{"compound": "orthorhombic Ti₃Mn₂Al₃", "space_group": "Immm", "method": "DFT (r2SCAN)", "net moment [μB/atom]": 0.1}
{"compound": "monoclinic Li₄CoTiO₆", "space_group": "C2", "method": "r2SCAN+U", "net moment [μB/atom]": 0.0}
{"compound": "cubic Mn₂FeGa", "space_group": "Fm3̄m", "method": "DFT (r2SCAN)", "net moment [μB/atom]": 0.0, "experiment": "Mn2FeGa (tetragonal Heusler (D0_22-type), I4/mmm): saturation moment per atom = 0.1775 μB (5 K, magnetometry)"}
{"compound": "Y2VZnN", "space_group": "P4/mmm", "method": "DFT (r2SCAN)", "net moment [μB/atom]": 0.5}